Calculated properties

hexagonal La₂O₃
functional: PBE
computed VBM–CBM gap: 3.8 eV
lab value: band gap = 5.34 eV (optical spectra)